Within r2SCAN+D3(BJ), silver (Ag) (space group Im-3m) (+3.6% uniaxial strain along [001]) is found to have an average volume per atom of 17 Å^3/atom. In experiments on unstrained Ag (Fm-3m), the volume is 17.05 Å³/atom (293 K, diffraction).
Within rMS-RPBEl, ZnSnO3 (space group R32) is found to have a ΔHf of -1.3 eV per atom.
C6H6In2F2Se4 (space group P-1) (at 1 GPa) was studied in CAM-B3LYP+SOC, where its theoretical direct band gap equals 6.662 eV.
nickel cobalt germanide (Ni2Co3Ge) (space group P-3m1) was studied in DFT (PBEsol), where its density of electronic states g(E) within roughly 0.2 eV on either side of the Fermi level equals 1.439 states/eV per atom, its spin polarisation in the vicinity of the Fermi level equals -62.22 %, its highest spin moment of any atom equals 1.260 μB, its magnetocrystalline anisotropy K per atom (K > 0 for an easy axis) equals -0.134 meV per atom, its magneto-crystalline anisotropy energy (MAE) per volume (positive values favour an easy axis) equals -1.999 MJ/m³ and its orbital magnetic moment μL of the most magnetic species equals 0.031 μB.
Within DFT (PBEsol), InAlPSb (space group P21/m) (+2% biaxial strain in the (001) plane) (remark: doubtful) is found to have an energy relative to the unstrained structure of 5.795 meV per atom.
Within PET-OMat-S (machine-learned potential), Pd7PbP2 (space group I4/mmm) is found to have an average volume per atom of 16 Å^3/atom.
Within AM05, ruthenium dioxide (RuO2) (space group P42/mnm) (-0.5% biaxial strain in the (110) plane) is found to have a density of electronic states g(E) within roughly 0.2 eV on either side of the Fermi level of 0.604 states/eV per atom, an energy relative to the unstrained structure of 1.290 meV per atom and an average of the two in-plane principal stresses (tension taken as positive) of -3.614 GPa.
Within r2SCAN meta-GGA, ruthenium palladium germanide (RuPd3Ge4) (space group Pm) is found to have a density of electronic states g(E) within roughly 0.2 eV on either side of the Fermi level of 0.339 states/eV per atom.
Within DFT (PBEsol), ordered Sn1.5Si1.5C4 (space group R3m) (at 4.5 GPa) is found to have a density of electronic states g(E) within roughly 0.4 eV on either side of the Fermi level of 0.058 states/eV per atom.
Within DFT-LDA, Y3AlN (space group Pm-3m) (remark: doubtful: it includes the strain energy of another functional's geometry) is found to have a ΔHf of -1.1 eV per atom.
Within HSE12s, silver chromium thiophosphate (AgCrP2S6) (space group P2/c) (-1.2% uniaxial strain along [001]) (remark: not the ground state) is found to have a highest spin moment of any atom of 3.112 μB.
manganese selenide (Mn2Se3) (space group R-3c) was studied in DFT (PBEsol), where its net magnetic moment μ equals 0.0 Bohr magnetons per atom.
Ti4NiAg (space group P4/mmm) (-2% biaxial strain in the (110) plane) was studied in r2SCAN meta-GGA, where its lattice parameter a equals 2.975 Å, its c lattice constant equals 10.52 Å, its density equals 6.392 g/cm^3, its average nearest-neighbor distance equals 2.660 Å, its shortest bond length from Ti to its first coordination sphere equals 2.551 Å and its longest Ti bond length in the first coordination shell equals 3.014 Å.
Within PET-OMat-S (machine-learned potential), MnNi3Co3Pt (space group P4mm) is found to have a C44 of 121.8 GPa, a Poisson's ratio from the Hill-averaged bulk and shear moduli of 0.271, an isotropic aggregate VP of 5.168 km/s, an isotropic aggregate VS of 2.895 km/s and a θD from the mean sound velocity of 421.6 K.
calcium bismuth iodide (Ca2BiI) (space group R-3m) (on the lattice of Sr2BiI) was studied in CAM-B3LYP, where its theoretical energy gap equals 4.3 eV.
Within DFT (PBEsol), Mn2FeAs (space group F-43m) is found to have a C12 of 201.0 GPa, a C44 of 127.4 GPa, a highest spin moment of any atom of 2.626 μB, a magnetocrystalline anisotropy K per atom (K > 0 for an easy axis) of 0.000 meV per atom, a magneto-crystalline anisotropy energy (MAE) per volume (positive values favour an easy axis) of 0.000 MJ/m³ and an orbital magnetic moment μL of the most magnetic species of 0.014 μB.
magnesium zinc copper nitride (MgZnCu2N) (space group P4/mmm) was studied in vdW-DF-cx, where its density of electronic states g(E) within roughly 0.4 eV on either side of the Fermi level equals 0.334 states/eV per atom.
Within HSE06 hybrid DFT, Ti9Cd3CN2 (space group P-3m1) is found to have a theoretical energy gap of 0.0 eV.
the Mn-Fe-Co-Pt compound MnFe3Co3Pt (space group Pmm2) (+2.4% biaxial strain in the (010) plane) was studied in MACE-MPA-0 (machine-learned potential), where its average volume per atom equals 13 Å^3/atom.
TiS3 (space group P21/m) (+3.6% shear strain between [100] and [010]) was studied in HSE06+D3, where its average nearest-neighbor distance equals 2.226 Å, its shortest bond length from Ti to its first coordination sphere equals 2.439 Å and its longest Ti bond length in the first coordination shell equals 2.632 Å.
the Ru-Pt-Co-Al compound RuPtCoAl3 (space group P4mm) (+1.5% biaxial strain in the (001) plane) was studied in DFT (PBEsol), where its (001) out-of-plane strain equals -1.076 %.
Within SevenNet-0 (machine-learned potential), lanthanum nickel arsenide (La2NiAs) (space group Pnma) is found to have a lowest q = 0 optical phonon frequency ν_opt (minus sign if imaginary) of 43.53 cm^-1.
the Mn-Fe-Co-Ni compound MnFe3Co2Ni4 (space group Pmm2) was studied in DFT (PBEsol) (remark: doubtful), where its theoretical energy gap equals 0.0 eV.
LiNbCoAl (space group P42/mmc) was studied in PBEsol+SOC (remark: doubtful: it includes the strain energy of another functional's geometry), where its total energy with respect to the F-43m-ordered phase equals 228.6 meV per atom.